HSE06 gives Sr4ZnCdSi4O2S12 (P-4) (+3% uniaxial strain along [100]) an electron effective mass m* of 0.36 m_e.

LDA+U predicts that Li₈O₈PbSn (Amm2, no. 38) (in the unit cell of Li₈SnGeO₈) has an electron effective mass m* of 0.55 m_e.

r2SCAN predicts that B₂GeMgO₆ (R-3, no. 148) has a mean atomic volume of 8.7 Å^3/atom.

HSE06 predicts that wurtzite CdSe has a calculated bandgap of 1.54 eV. When it is measured, the band gap is 1.8 eV (hexagonal).

PET-OMat-S (machine-learned potential) gives AsBiFe₂NSr₂ (Cm, no. 8) a mean atomic volume of 21.0 Å^3/atom.

HSE06 gives OPbTi₃ (Pm-3m, no. 221) (in the unit cell of Ti₃SnO) a calculated bandgap of 0.00 eV.

r2SCAN gives CdHfRh₄Zn₂ (P4/mmm, no. 123) a mean atomic volume of 14.9 Å^3/atom.

MACE-MPA-0 (machine-learned potential) gives SZr (P4/nmm, no. 129) a mean atomic volume of 18.1 Å^3/atom. Experimentally, SZr (P4/nmm) has a volume of 19.88 Å³/atom (diffraction).

r2SCAN predicts that HfMg₂N₄Zr (P2/m, no. 10) ((001) plane strained biaxially by +2%) has an orientationally averaged effective hole mass (harmonic average) of 0.489 m_e, a strain energy of 12.73 meV per atom and a mean in-plane stress (negative in compression) of 8.669 GPa.

SevenNet-0 (machine-learned potential) predicts that Al₂As₂Ga₃N₃ (C2, no. 5) ((001) plane strained biaxially by +3%) has a mean atomic volume of 15.8 Å^3/atom.

MACE-MPA-0 (machine-learned potential) gives Mo₂Ti (Fd-3m, no. 227) a formation energy from the elements of 0.02 eV/atom.

r2SCAN predicts that CrRu₃ (Pm-3m, no. 221) (+1.6% axial strain in the [001] direction) has a mass density of 11.18 g/cc, a ⟨d_NN⟩ of 2.633 Å, a minimum distance from Ru to its nearest neighbors of 2.633 Å, a longest Ru–neighbour distance in the first coordination sphere of 2.662 Å and a mean transverse strain ε_trans of -0.545 %.

r²SCAN+D3(BJ) predicts that NbPt₄Se₈Te₂ (P3m1, no. 156) (external pressure of 0.5 GPa) has a change in cell volume of -1.614 %.

LDA predicts that Au₃SbSr₄ (I4/mmm, no. 139) has a N(E) within ~0.2 eV of E_F of 0.539 states/eV per atom.

PBEsol+D3(BJ) gives F₆PbSr (R-3, no. 148) a calculated direct gap E_g,dir of 3.020 eV.

MACE-MPA-0+D3(BJ) (machine-learned potential) gives InGa3Al4N8 (R3m) a formation energy from the elements of -0.97 eV/atom.

sX-LDA predicts that Al₂As₃In (Cmc2₁, no. 36) has a calculated bandgap of 1.63 eV.

PBEsol gives Rb2LiNF6 (Fm-3m) a ν_VRH of 0.315.

r2SCAN predicts that BeMg3S2Se2 (R3m) (-0.75% biaxial strain in the (10-10) plane) has an orientationally averaged effective hole mass (harmonic average) of 0.671 m_e, a strain energy of 0.703 meV per atom and a mean in-plane stress (negative in compression) of -0.657 GPa.

PBEsol gives Au₈MgZn₂ (C2/m, no. 12) a softest optical mode frequency at q = 0 (negative if unstable) of 41.34 cm⁻¹.

PBEsol predicts that IrTiZr (Imma, no. 74) ((001) plane strained biaxially by -1%) has a N(E) within ~0.2 eV of E_F of 0.804 states/eV per atom, a strain energy of 2.972 meV per atom and a mean in-plane stress (negative in compression) of -2.673 GPa.

r2SCAN predicts that AuInNi₂ (P4/mmm, no. 123) has a formation energy from the elements of -0.11 eV/atom.

OFR2 predicts that AuTa (P4/mmm, no. 123) has a N(E) within ~0.2 eV of E_F of 0.635 states/eV per atom and an average Fermi velocity of 6.435 10⁵ m/s.

r2SCAN gives Ga₄Pd₂Sc (R-3m, no. 166) a mean atomic volume of 16.7 Å^3/atom.

PBEsol gives Co₄MoRhRuTa (Amm2, no. 38) (+1.5% axial strain in the [100] direction) a N(E) within ~0.2 eV of E_F of 0.811 states/eV per atom, a strain energy of 3.918 meV per atom and a σ (uniaxial, tension positive) of 6.749 GPa.

r²SCAN+rVV10 gives HfS₂Se₄Zr₂ (P3m1, no. 156) ((0001) plane strained biaxially by -0.75%) a strong-absorption edge at α = 10 × 10⁴ cm⁻¹ of 1.609 eV, a power reflection coefficient at 589 nm of 43.11 %, an index of refraction n for 589 nm light of 3.831, an extinction coefficient at 589 nm of 1.897, an index of refraction n for 193 nm light of 1.917 and an extinction coefficient at 193 nm of 2.141.

r²SCAN+rVV10 predicts that HfSnTe₆Zr (P3m1, no. 156) ((11-20)-plane biaxial strain: +1.6%, cell clamped out of plane) has a N(E) within ~0.2 eV of E_F of 0.196 states/eV per atom, a strain energy of 2.835 meV per atom and a mean in-plane stress (negative in compression) of 0.913 GPa.

rSCAN gives zinc-blende ZnSe (F-43m) (started as zinc blende) (remark: doubtful: it includes the strain energy of another functional's geometry) a formation energy from the elements of -0.85 eV/atom. Experimentally, ZnSe (F-43m) has a formation enthalpy of -159.1 kJ/mol (298 K).

HSE06@PBE gives M-O₄TaY a calculated direct gap E_g,dir of 6.157 eV. Experiment gives it a band gap of 5.0 eV (transmittance).

PET-OMat-S (machine-learned potential) gives μ-Ni₇Ta₆ a Voigt–Reuss–Hill shear modulus of 81.63 GPa, a Young's modulus E in the Hill approximation of 216.2 GPa, an elastic stiffness constant C11 of 313.1 GPa, an elastic stiffness constant C12 of 154.5 GPa, an elastic stiffness constant C13 of 139.5 GPa and an elastic stiffness constant C33 of 350.4 GPa.

revTPSS gives C₈Ge₇Nb (P3m1, no. 156) a power reflection coefficient at 589 nm of 30.92 %, an index of refraction n for 589 nm light of 3.475, an extinction coefficient at 589 nm of 0.311, an index of refraction n for 193 nm light of 2.846 and an extinction coefficient at 193 nm of 2.816.

PBEsol predicts that CoNi₄Pt₃ (Imm2, no. 44) ((100) plane strained biaxially by +1%) has a longest Pt–neighbour distance in the first coordination sphere of 2.714 Å and a lattice strain perpendicular to the (100) planes of -1.284 %.